DFT results

Calculations on the lanthanum rhenium germanide LaRe4Ge2 (Cmmm) with r2SCAN, Reuss's bound at 300 K yield a r2SCAN-calculated K_Reuss at 300 K of 159.4 GPa.

Calculations on the thorium protactinium carbide ThPaC2 (R-3m) with r2SCAN, Reuss's bound at 300 K yield a r2SCAN-calculated K_Reuss at 300 K of 154.6 GPa.

Calculations on the cobalt nickel beryllium silicide CoNiBeSi (P42/mmc) with r2SCAN, Reuss's bound at 300 K yield a r2SCAN-calculated K_Reuss at 300 K of 209.7 GPa.

With r2SCAN, Reuss's bound at 300 K, we obtain for the praseodymium nickel boride Pr2Ni5B4 (C2/m) a r2SCAN-calculated K_Reuss at 300 K of 145.4 GPa.

Calculations on ThPtSi (I41md) with r2SCAN, Reuss's bound at 300 K yield a r2SCAN-calculated K_Reuss at 300 K of 143.2 GPa.

Calculations on TmRu3B2 (P6/mmm) with r2SCAN, Reuss's bound at 300 K yield a r2SCAN-calculated K_Reuss at 300 K of 231 GPa.

With r2SCAN, Reuss's bound at 300 K, we obtain for aluminum tantalate (AlTaO4) (C2/m) a r2SCAN-calculated K_Reuss at 300 K of 196 GPa.

With r2SCAN, Reuss's bound at 300 K, we obtain for M-fergusonite terbium niobate a r2SCAN-calculated K_Reuss at 300 K of 139 GPa.

With r2SCAN, Reuss's bound at 300 K, we obtain for chalcopyrite lithium thioindate a r2SCAN-calculated K_Reuss at 300 K of 38 GPa.

With r2SCAN, Reuss's bound at 300 K, we obtain for zinc-blende ZnS a r2SCAN-calculated K_Reuss at 300 K of 76.2 GPa. Experiment gives it a bulk modulus of 75 GPa (zincblende).

Calculations on AlGe3Si6 (I-4m2) with r2SCAN, Reuss's bound at 300 K yield a r2SCAN-calculated K_Reuss at 300 K of 81 GPa.

Calculations on the sodium strontium lead oxide Na2Sr2PbO5 (C2) with r2SCAN, Reuss's bound at 300 K yield a r2SCAN-calculated K_Reuss at 300 K of 78.3 GPa.

Calculations on Zr3Nb6Ge2C7 (R-3m) with r2SCAN, Reuss's bound at 300 K yield a r2SCAN-calculated K_Reuss at 300 K of 220.5 GPa.

Calculations on tetragonal BaCu2S2 with r2SCAN, Reuss's bound at 300 K yield a r2SCAN-calculated K_Reuss at 300 K of 65.8 GPa.

With r2SCAN, Reuss's bound at 300 K, we obtain for fcc niobium dihydride a r2SCAN-calculated K_Reuss at 300 K of 170 GPa.

With r2SCAN, Reuss's bound at 300 K, we obtain for the lutetium cobalt carbide LuCoC2 (Amm2) a r2SCAN-calculated K_Reuss at 300 K of 169.3 GPa.

With r2SCAN, Reuss's bound at 300 K, we obtain for L12 lanthanum tristannide (Pm-3m) a r2SCAN-calculated K_Reuss at 300 K of 55 GPa. Experimentally, LaSn3 (Pm-3m) has a bulk modulus of 51.5 GPa (295 K, from elastic constants of the neutron phonon dispersion).

With r2SCAN, Reuss's bound at 300 K, we obtain for LaTaO4 (C2/c) a r2SCAN-calculated K_Reuss at 300 K of 124 GPa.

With r2SCAN, Reuss's bound at 300 K, we obtain for α-tantalum hemicarbide a r2SCAN-calculated K_Reuss at 300 K of 267 GPa.

With r2SCAN, Reuss's bound at 300 K, we obtain for the rhenium aluminum silicide ReAlSi (I4mm) a r2SCAN-calculated K_Reuss at 300 K of 217 GPa.

Calculations on the beryllium aluminum sulfide BeAl2S4 (I-42m) with r2SCAN, Reuss's bound at 300 K yield a r2SCAN-calculated K_Reuss at 300 K of 61 GPa.

Calculations on the aluminum tungsten oxide AlWO4 (C2/m) with r2SCAN, Reuss's bound at 300 K yield a r2SCAN-calculated K_Reuss at 300 K of 255.6 GPa.

Calculations on TmZn2 intermetallic (Imma) with r2SCAN, Reuss's bound at 300 K yield a r2SCAN-calculated K_Reuss at 300 K of 74.7 GPa.

With r2SCAN, Reuss's bound at 300 K, we obtain for huntite-type YAB a r2SCAN-calculated K_Reuss at 300 K of 189 GPa.

Calculations on PrNi5 intermetallic (P6/mmm) with r2SCAN, Reuss's bound at 300 K yield a r2SCAN-calculated K_Reuss at 300 K of 144.4 GPa.

With r2SCAN, Reuss's bound at 300 K, we obtain for strontium trisulfide (SrS3) (P-421m) a r2SCAN-calculated K_Reuss at 300 K of 38 GPa.

Calculations on K4OBr2 (C2/m) with r2SCAN, Reuss's bound at 300 K yield a r2SCAN-calculated K_Reuss at 300 K of 10 GPa.

With r2SCAN, Reuss's bound at 300 K, we obtain for TiWRe2 intermetallic (Fm-3m) a r2SCAN-calculated K_Reuss at 300 K of 298 GPa.

With r2SCAN, Reuss's bound at 300 K, we obtain for half-Heusler FeSbTa a r2SCAN-calculated K_Reuss at 300 K of 185 GPa.

With r2SCAN, Reuss's bound at 300 K, we obtain for NaLaS2 (I41/amd) a r2SCAN-calculated K_Reuss at 300 K of 37.8 GPa.

With r2SCAN, Reuss's bound at 300 K, we obtain for ordered TaNiGe0.125Si0.875 (Pm) a r2SCAN-calculated K_Reuss at 300 K of 226.6 GPa.

Calculations on skutterudite LaP12Ru4 with r2SCAN, Reuss's bound at 300 K yield a r2SCAN-calculated K_Reuss at 300 K of 167.3 GPa. Measurements on it find a bulk modulus of 170 GPa (synchrotron powder XRD in diamond anvil cell to 10 GPa).